Q: What does DFT (LDA) give for Cd$_4$MgO$_5$ [I$\bar{4}$]?
A: The formation energy from the elements is -1.41 eV atom⁻¹.

Task: estimate the mBEEF result for SnTiBa$_2$S$_6$ [Fm$\bar{3}$m].
Answer: formation energy from the elements -1.41 eV atom⁻¹

Q: What does DFT (LDA) give for SnTaNbS4O2 [Cm] (remark: doubtful: it includes the strain energy of another functional's geometry)?
A: The formation energy from the elements is -1.47 eV atom⁻¹.

Q: What does optB88-vdW give for SrGe2S3 [P-3m1]?
A: The formation energy from the elements is -1.02 eV atom⁻¹.

Task: estimate the TM result for AuRbC$_2$ [P4/mmm].
Answer: formation energy from the elements 0.27 eV atom⁻¹

Task: estimate the OFR2 result for Zr$_2$CSb [P6$_3$/mmc].
Answer: formation energy from the elements -0.93 eV atom⁻¹

Task: estimate the BEEF-vdW result for Ba3Au2Zn2As4 [P-3m1].
Answer: formation energy from the elements -0.80 eV atom⁻¹

Q: What does DFT-PBEsol give for ScNi2Si2 [I4/mmm]?
A: The formation energy from the elements is -0.86 eV atom⁻¹.

Task: estimate the DFT-HSE06 result for SnCuSb$_2$ [Cmmm].
Answer: formation energy from the elements 0.14 eV atom⁻¹

In the lab, MoCaO4 (I41/a) shows a formation enthalpy of -1546 kJ/mol (powellite, tetragonal, 298 K).
Task: estimate the r²SCAN+D3(BJ)-ATM result for powellite (MoCaO$_4$).
Answer: formation energy from the elements -2.78 eV atom⁻¹

Q: What does DFT (LDA) give for Zn$_5$MgGeO$_8$ [Immm] (remark: doubtful: it includes the strain energy of another functional's geometry)?
A: The formation energy from the elements is -1.92 eV atom⁻¹.

Task: estimate the DFT-HSE06 result for GaTlCs$_2$Cl$_6$ [Fm$\bar{3}$m] (remark: doubtful: it includes the strain energy of another functional's geometry).
Answer: formation energy from the elements -1.57 eV atom⁻¹

Q: What does vdW-DF3-opt1 give for Al$_3$PtRh$_2$ [P4/mmm] (remark: doubtful: it includes the strain energy of another functional's geometry)?
A: The formation energy from the elements is -1.02 eV atom⁻¹.

Q: What does LDA+SOC give for Ti$_2$NbTaC$_2$ [P3m1] (remark: doubtful: it includes the strain energy of another functional's geometry)?
A: The formation energy from the elements is -0.59 eV atom⁻¹.

Task: estimate the rVV10 result for Mo$_2$SeTe$_3$ [Pm].
Answer: formation energy from the elements -0.26 eV atom⁻¹

Q: What does BLYP give for Zn$_3$Ti [P6$_3$/mmc] (remark: doubtful: it includes the strain energy of another functional's geometry)?
A: The formation energy from the elements is -0.20 eV atom⁻¹.

Q: What does PET-MAD-S 1.6 (machine-learned potential) give for MgHg$_2$PbS$_4$ [I$\bar{4}$]?
A: The formation energy from the elements is -0.62 eV atom⁻¹.

Task: estimate the GAM result for SnRb$_2$Cl$_4$Br$_2$ [I4/mmm].
Answer: formation energy from the elements -1.42 eV atom⁻¹

In the lab, GaNi2Ti (Fm-3m) shows a formation enthalpy of -170 kJ/mol (give or take 0.023, by high-temperature direct reaction calorimetry).
Q: What does vdW-DF-C09 give for GaNi$_2$Ti [P4/mmm]?
A: The formation energy from the elements is -0.44 eV atom⁻¹.

Measurements on TiZn2O4 (Fd-3m) find a formation enthalpy of -1650 kJ/mol (298 K, experimental value quoted from Kubaschewski's tables).
Q: What does MACE-MPA-0 (machine-learned potential) give for TiZn$_2$O$_4$ [C2/m]?
A: The formation energy from the elements is -2.20 eV atom⁻¹.

Task: estimate the DFT (LDA) result for Hf2SnNbSe8 [P3m1] (remark: doubtful: it includes the strain energy of another functional's geometry).
Answer: formation energy from the elements -0.95 eV atom⁻¹

Q: What does revTPSS give for SnAlS$_2$ [I4/mcm] (remark: doubtful: it includes the strain energy of another functional's geometry)?
A: The formation energy from the elements is -0.74 eV atom⁻¹.

Q: What does DFT-HSE06 give for Bi$_2$GaIn [Pmm2] (remark: doubtful: it includes the strain energy of another functional's geometry)?
A: The formation energy from the elements is 0.07 eV atom⁻¹.

Task: estimate the DFT-PBEsol result for AlTlMn$_4$ [Cmmm].
Answer: formation energy from the elements 0.17 eV atom⁻¹

Task: estimate the DFT-r2SCAN result for W2RuPt [P4/mmm].
Answer: formation energy from the elements -0.15 eV atom⁻¹

Q: What does DFT (LDA) give for MoWCaSrO$_8$ [I$\bar{4}$] (remark: doubtful: it includes the strain energy of another functional's geometry)?
A: The formation energy from the elements is -2.94 eV atom⁻¹.

Task: estimate the DFT (LDA) result for NiRh$_2$W [I4/mmm] (remark: doubtful: it includes the strain energy of another functional's geometry).
Answer: formation energy from the elements -0.20 eV atom⁻¹

Q: What does DFT (LDA) give for Ga$_3$Ru$_2$Ca [P6/mmm]?
A: The formation energy from the elements is -0.36 eV atom⁻¹.

Task: estimate the SCAN+rVV10 result for Al$_4$Sc$_3$Ge$_2$ [P$\bar{6}$2m].
Answer: formation energy from the elements -0.58 eV atom⁻¹

Q: What does RPA@r²SCAN give for half-Heusler RuNbSb?
A: The formation energy from the elements is -0.49 eV atom⁻¹.

Task: estimate the MACE-MPA-0 (machine-learned potential) result for GaCu$_3$S$_4$ [I$\bar{4}$2m].
Answer: formation energy from the elements -0.41 eV atom⁻¹

Q: What does WC give for YMgNO [P4/mmm]?
A: The formation energy from the elements is -2.18 eV atom⁻¹.